BaS2 (C2/c): theory against experiment

Volume: lab: 29.04 Å³/atom (diffraction) | calculated: GGA-PBEsol 28.24 Å³/atom; PET-OMAD-S+D3(BJ) (machine-learned potential) 27.22 Å³/atom; PBE+D3 29.43 Å³/atom; MACE-MPA-0 (machine-learned potential) 30.66 Å³/atom; LDA 27.5 Å³/atom; GGA-PBE 29.96 Å³/atom; r²SCAN 29.8 Å³/atom; AM05 28.84 Å³/atom; the RPA on the volume (on PBEsol's orbitals) 29.15 Å³/atom; r2SCAN+rVV10 29.2 Å³/atom; RPBE 31.81 Å³/atom; r2SCAN+D4 29.41 Å³/atom; WC 28.57 Å³/atom; HSE 29.71 Å³/atom
Density: lab: 3.84 g/cm³ (YbS2 type, single crystal, X-ray density, X-ray diffraction) | calculated: r2SCANh 3.75 g/cm³; GGA-PBEsol 3.948 g/cm³; HSEsol 3.9 g/cm³; GGA-PBE 3.72 g/cm³; LDA 4.085 g/cm³; r²SCAN 3.74 g/cm³; HSE 3.75 g/cm³; r2SCAN+rVV10 3.82 g/cm³; rev-vdW-DF2 3.84 g/cm³